Task: estimate the PET-OMAD-S (machine-learned potential) result for BaSiO$_{3}$ (No. 19) (under biaxial strain of -1.2% in the (001) plane).
Answer: mean atomic volume 15.7 Å³ per atom

Task: estimate the GGA-PBEsol result for MgLa$_{2}$GeO$_{6}$ (No. 148) ((0001) biaxial strain, ε$_{∥}$ = -3%, ε$_{⊥}$ = 0) (remark: doubtful: two programs disagree under PBEsol).
Answer: strain energy 28.98 meV per atom

Task: estimate the r²SCAN result for Rh$_{3}$Ni$_{3}$Ag$_{2}$Al$_{8}$ (No. 123) (in the unit cell of Rh$_{3}$Ni$_{3}$Cu$_{2}$Al$_{8}$).
Answer: electronic DOS in a window of about ±0.4 eV centered on the Fermi energy 0.374 states/eV per atom, Hill shear modulus 79.03 GPa, Hill-averaged Young's modulus 211.6 GPa, elastic stiffness coefficient c$_{11}$ 361.5 GPa, elastic stiffness coefficient c$_{12}$ 100.1 GPa and elastic stiffness coefficient c$_{13}$ 191.7 GPa

Q: What does GGA-PBEsol give for Na$_{2}$CdSTe (No. 156)?
A: The Hill shear modulus is 14.01 GPa, the Hill-averaged Young's modulus is 36.06 GPa, the elastic stiffness coefficient c$_{11}$ is 55.81 GPa, the elastic stiffness coefficient c$_{12}$ is 27.86 GPa and the elastic stiffness coefficient c$_{13}$ is 16.25 GPa.

Q: What does HSE give for Cd$_{2}$GeSe$_{4}$ (No. 1)?
A: The calculated band gap is 1.17 eV.

Task: estimate the OFR2 result for ordered In$_{0.2}$Al$_{0.8}$P$_{0.4}$As$_{0.6}$ (No. 44).
Answer: heat of formation -0.53 eV atom⁻¹

Q: What does PET-MAD-S 1.6 (machine-learned potential) give for Zr$_{4}$MoN$_{4}$ (No. 87) (under biaxial strain of +1.5% in the (001) plane)?
A: The mean atomic volume is 13.1 Å³ per atom.

When MnFe2Si (Fm-3m) is measured, the saturation moment per atom is 0.4625 μB (2 K, spontaneous magnetization).
Task: estimate the DFT-LDA result for Heusler MnFe$_{2}$Si.
Answer: net spin moment 0.75 μB/atom

Q: What does GGA-PBEsol give for MgZn$_{5}$S$_{6}$ (No. 21)?
A: The bulk modulus K is 75 GPa.

Task: estimate the PBE0 result for CuZnHgBSe4 (I-4).
Answer: calculated smallest valence-to-conduction band gap at the same k-point 1.952 eV

Q: What does GGA-PBEsol give for SrPd$_{2}$Sn$_{2}$ (No. 129)?
A: The heat of formation is -0.75 eV atom⁻¹.

Q: What does r²SCAN give for VPt (No. 221)?
A: The electronic DOS in a window of about ±0.2 eV centered on the Fermi energy is 1.246 states/eV per atom, the mean carrier speed at the Fermi energy is 3.158 10⁵ m/s, the spin polarization near the Fermi level is 48.28 % and the maximum local spin moment is 2.133 Bohr magnetons.

Q: What does HSE06+BSE give for C7H9NO2Se (P1)?
A: The E$_{B}$ of the lowest-lying direct exciton is 1.682 eV, the lowest dipole-allowed exciton energy is 4.119 eV and the 589 nm refractive index with excitonic contributions included is 1.858.

When unstrained ZnSe (cubic, F-43m) is measured, the electron mass is 0.16 m_e.
Task: estimate the r²SCAN result for ZnSe (No. 136) (under biaxial strain of +0.75% in the (100) plane).
Answer: electron effective mass m* 0.14 m_0

Task: estimate the HSE result for HfGeO$_{4}$ (No. 65) ((100) biaxial strain, ε$_{∥}$ = -3.6%, ε$_{⊥}$ = 0).
Answer: calculated band gap 3.68 eV

Task: estimate the r²SCAN result for Mg$_{2}$Al$_{2}$ZnS$_{6}$ (No. 12).
Answer: hole effective mass (harmonic mean over directions) 0.739 m_0

Task: estimate the r²SCAN result for NaLuTe2 (P-6m2).
Answer: crystallographic density D$_{x}$ 6.156 g/cm^3, avg. NN distance r$_{NN}$ 3.051 Å, unit-cell edge length a 4.201 Å and lattice constant c 31.99 Å

Q: What does r²SCAN give for In$_{3}$GaO (No. 221)?
A: The calculated band gap is 0.00 eV.

Q: What does AM05 give for TiPd2 (I4/mmm) (at 20 GPa)?
A: The mean atomic volume is 13.6 Å³ per atom.

Q: What does r²SCAN give for Ti6IrBi (Pm-3, #200)?
A: The electronic DOS in a window of about ±0.2 eV centered on the Fermi energy is 1.003 states/eV per atom.

Q: What does DFT-LDA give for Sr2Cu2O5 (Pbam) (+2.4% uniaxial strain along [100])?
A: The electronic DOS in a window of about ±0.4 eV centered on the Fermi energy is 0.618 states/eV per atom.

Task: estimate the GGA-PBEsol result for Li$_{3}$AsSSe$_{3}$ (No. 9).
Answer: heat of formation -0.66 eV atom⁻¹

Task: estimate the HSE result for Au$_{8}$Zn$_{2}$Sn (No. 12).
Answer: calculated band gap 0.00 eV

Task: estimate the PET-MAD-S 1.6 (machine-learned potential) result for MgBeHg2Te4 (P3m1).
Answer: heat of formation -0.43 eV atom⁻¹